DFT results

| compound | space group | case | experiment | theory | remark | result |
|---|---|---|---|---|---|---|
| monoclinic Zn2GaAl2 | P2/m, no. 10 | - | - | r2SCAN | - | density 5.108 g/cm³; mean distance to the nearest neighbour 2.748 Å; lattice constant a 3.847 Å; lattice constant b 2.756 Å; lattice constant c 8.035 Å; β of the conventional cell 103.8 ° |
| orthorhombic HfNb | Cmmm, no. 65 | - | - | PBEsol | - | bulk modulus 142 GPa |
| monoclinic ZrTiSe4 | P2/m, no. 10 | -3% biaxial strain in the (100) plane | unstrained ZrTiSe4 (P2/m): volume 23.13 Å³/atom (diffraction) | r²SCAN+D3(BJ) | - | volume 22.6 Å³ per atom |
| TiPtSSe3 | P3m1 | - | - | optB88-vdW | - | density of states within about 0.2 eV of the Fermi level 0.292 states/eV per atom |
| orthorhombic In2STe2 | Imm2, no. 44 | - | - | PET-OMAD-S (machine-learned potential) | - | energy of formation -0.34 eV per atom |
| Rh2Ga2Ge | P-3m1 | - | - | PBEsol | - | resistivity times mean free path, ρλ (in the basal plane) 8.692 10⁻¹⁶ Ω m²; resistivity times mean free path, ρλ (along c) 12.87 10⁻¹⁶ Ω m²; Poisson's ratio (Hill average) 0.362; longitudinal speed of sound in a polycrystal 4.967 km/s; transverse speed of sound in a polycrystal 2.309 km/s; elastic Debye temperature 311.3 K |
| CoPtSi4 | P4/mmm | - | - | HSE06 | doubtful: it includes the strain energy of another functional's geometry | energy of formation -0.43 eV per atom |
| monoclinic VMoSi3Ge | Cm, no. 8 | - | - | r2SCAN | - | shortest distance from V to its first shell of neighbours 2.571 Å; longest distance from V to its first shell of neighbours 2.663 Å |